Calculated properties

1. Sc<sub>2</sub>RuNi in #123: r2SCAN meta-GGA volume per atom 16.0 Å^3/atom
2. Ba<sub>2</sub>ScAsS<sub>2</sub>O<sub>4</sub> in #139: DFT (PBEsol) E<sub>form</sub> -1.98 eV/atom
3. Mg<sub>2</sub>Cd<sub>3</sub>SeS<sub>4</sub> in #8: DFT (PBEsol) volumetric mass density 4.023 g/cm3, mean NN distance 2.488 Å, lattice parameter along the a axis 13.63 Å, lattice parameter b 4.117 Å, unit cell dimension c 10.04 Å, lattice angle β of the conventional cell 119.7 °
4. chalcopyrite CuTlSe<sub>2</sub>: r2SCAN meta-GGA E<sub>form</sub> -0.30 eV/atom [experiment: formation enthalpy -97.2 kJ/mol, or -0.252 eV/atom (298 K, EMF)]
5. SrCa<sub>3</sub>Ag<sub>6</sub>Al<sub>2</sub> in #160: N12 DOS within ~0.4 eV of E<sub>F</sub> 0.513 states/eV per atom
6. Ni<sub>3</sub>Zn<sub>3</sub>Ga in #166: DFT (PBEsol) E<sub>form</sub> -0.26 eV/atom
7. CoAsO<sub>4</sub> in #12, (100) biaxial strain, ε = -2.4%: r2SCAN+D3(BJ) longest As–X distance (X = first-shell neighbor) 1.868 Å, relative change in the (100) interplanar spacing 1.550 %
8. 3R beta-CuCNS: DFT-LDA E<sub>form</sub> 0.10 eV/atom
9. SrMgAlNbO<sub>6</sub> in #216: mBJ (remark: doubtful) conduction-band effective mass 1.23 m_e
10. In<sub>2</sub>HfN<sub>2</sub> in #166: rVV10 E<sub>form</sub> -0.63 eV/atom
11. Cu<sub>2</sub>CdCl<sub>4</sub> in #111: PET-OMAD-S (machine-learned potential) isotropic shear modulus μ (Hill approximation) 7.64 GPa, Hill-averaged Young's modulus 20.71 GPa, elastic stiffness coefficient c<sub>11</sub> 28.73 GPa, elastic stiffness coefficient c<sub>12</sub> 20.99 GPa, elastic stiffness coefficient c<sub>13</sub> 21.04 GPa, elastic stiffness coefficient c<sub>33</sub> 31.16 GPa
12. ZnTe in #181, under +2.25% shear between [0001] and [1-100]: PET-OMAD-S (machine-learned potential) (remark: without LO-TO splitting) ω<sub>max</sub>(Γ) 205 cm⁻¹ [experiment: unstrained ZnTe (F-43m): highest zone-centre phonon 176.8 cm⁻¹ (inelastic neutron scattering at room temperature)]
13. Cs<sub>2</sub>MgH<sub>4</sub> in #139, (100) biaxial strain, ε = +2.4%: r2SCAN meta-GGA lowest zone-centre optic mode frequency (negative when imaginary) 59.06 cm⁻¹, mean clamped-ion dielectric constant 3.306, mean long-wavelength refractive index 1.818
14. Ca<sub>2</sub>AlF<sub>8</sub> in #12, under +1.5% shear between [100] and [010]: r2SCAN meta-GGA (remark: without LO-TO splitting) ω<sub>max</sub>(Γ) 617 cm⁻¹
15. CaHP in Pnma: PET-MAD-S 1.6 (machine-learned potential) B<sub>0</sub> 48 GPa
16. RbCaH2F in P4/mmm: N12 lowest zone-centre optic mode frequency (negative when imaginary) 66.60 cm⁻¹, mean clamped-ion dielectric constant 2.748, mean long-wavelength refractive index 1.658, extraordinary minus ordinary refractive index -0.046